Calculated properties

KPdS6Br [No. 149] / optB88-vdW (remark: doubtful: it relaxed to a cell whose proportions differ from the given one's by over 8%) / average DOS within approximately ±0.2 eV of the Fermi level 1.001 states/eV per atom
ordered Ge0.5Si0.5C [No. 115] / PBEsol on HSE06 bands with spin–orbit coupling / mobility of electrons parallel to the c axis at T = 300 K 2089 cm²/(V s) / cross-plane electron mobility (normal to the strained plane, 300 K) 2089 cm²/(V s)
GeTiO4 [Cc], -2% biaxial strain in the (100) plane / DFT-HSE06 (remark: without LO-TO splitting) / ω_max(Γ) 1041 cm-1
ScInSe2 [No. 166] / r²SCAN50 / atomic volume 25.7 Å^3/atom
V2CuGa [Pmmm] / DFT-HSE06 / average DOS within approximately ±0.2 eV of the Fermi level 0.561 states/eV per atom / average Fermi velocity 3.789 10⁵ m/s
Co2NiMgN [No. 123] / DFT-PBEsol / minimum optical phonon frequency ω_min at the Γ point (imaginary modes negative) 162.0 cm-1
TiTaAlC [No. 186] / DFT-r2SCAN / formation energy from the elements -0.77 eV/atom
Co2NiAl [No. 123], under 6 GPa pressure / DFT-PBEsol (remark: without LO-TO splitting) / ω_max(Γ) 376 cm-1
Zr4V4SiGe3 [No. 107] / TM (remark: doubtful: it includes the strain energy of another functional's geometry) / formation energy from the elements -0.83 eV/atom
SnSiGe2 [Pm] / PET-OMAD-S (machine-learned potential) / highest Γ-point phonon frequency of the simulation cell 370.3 cm-1 / energy of mixing ΔE_mix (reference states: SnGe3 and SnSi3, both in space group R3m) 2.671 meV/atom
TiPtNi2 [No. 63] / SevenNet-0 (machine-learned potential) / minimum optical phonon frequency ω_min at the Γ point (imaginary modes negative) 72.05 cm-1
BaGaSi [No. 187], in the unit cell of BaCuSi / DFT-PBEsol / electrical resistivity at 300 K 94.9 micro-ohm cm
Mg2Ag4Si2SeS7 [No. 6] / DFT-r2SCAN / shear sound speed (polycrystalline) 2.067 km s⁻¹ / elastic-constant Debye temperature T_D 247.6 K
NaCdPS4 [No. 82] / vdW-DF3-opt2 / atomic volume 26.2 Å^3/atom
Au2CdSiSe4 [I-42m] / HSEsol / m_e* 0.05 mₑ
MgZn2SeTe2 [No. 156], +3.6% uniaxial deformation along [0001] / DFT-PBEsol / total energy per atom referenced to zero strain 7.870 meV/atom / applied uniaxial stress (σ > 0 for tension) 2.637 GPa
ordered K0.2Na0.8I [No. 166] / PET-MAD-S 1.6 (machine-learned potential) (remark: without LO-TO splitting) / ω_max(Γ) 170 cm-1
SrIn2SnO6 [No. 146] / mBJ (remark: doubtful) / directional harmonic mean hole mass ⟨1/m_h*⟩⁻¹ 3.923 mₑ
AgIn5S8 [No. 111] / DFT-r2SCAN (remark: without LO-TO splitting) / ω_max(Γ) 353 cm-1
NbGaF6 [No. 149] / DFT-PBEsol / bulk modulus K 9 GPa
W4Nb3Mo [No. 8] / DFT-PBEsol / bulk modulus K 263 GPa
spinel Mg2GeO4, ε_biax = +1% in the (001) plane / DFT-PBEsol / atomic volume 10.2 Å^3/atom [lab value: unstrained Mg2GeO4 (Fd-3m): volume = 10.01 Å³/atom (diffraction)]
KTaF6 [No. 225], in the unit cell of RbTaF6 / DFT-HSE06 / theoretical E_g 8.66 eV
SrPdAs [P63/mmc] / DFT-HSE06 / average DOS within approximately ±0.2 eV of the Fermi level 0.467 states/eV per atom
TaW2MoP4 [No. 25] / DFT-PBEsol / average DOS within approximately ±0.2 eV of the Fermi level 0.435 states/eV per atom / modulus of rigidity (Hill average) 141.5 GPa / E_VRH 355.2 GPa / ν_VRH 0.255 / isotropic aggregate V_P 6.254 km s⁻¹ / shear sound speed (polycrystalline) 3.587 km s⁻¹
NaLi5Br2I4 [Cmmm] / DFT-r2SCAN (remark: doubtful: the cell and its end members may not have kept one structure) / energy of mixing ΔE_mix (reference states: Na3BrI2 and Li3BrI2, both in space group I4/mmm) 2.963 meV/atom
Au3BiS4 [No. 121] / HISS / theoretical E_g 0.00 eV
WRuCu2 [No. 40] / DFT-HSE06 / theoretical E_g 0.00 eV
CoAg4Sn [No. 12] / DFT-r2SCAN / minimum optical phonon frequency ω_min at the Γ point (imaginary modes negative) 63.04 cm-1
TaNbAsN [No. 25] / DFT-PBEsol / bulk modulus K 237 GPa
Zr6Al2GaC3 [C2/m], -1% biaxial strain in the (001) plane / r²SCAN+SOC / average DOS within approximately ±0.4 eV of the Fermi level 0.358 states/eV per atom / total energy per atom referenced to zero strain 3.260 meV/atom / mean in-plane stress σ_∥ (positive = tensile) -3.073 GPa
MgPd2Cu [No. 123] / DFT-HSE06 / atomic volume 14.5 Å^3/atom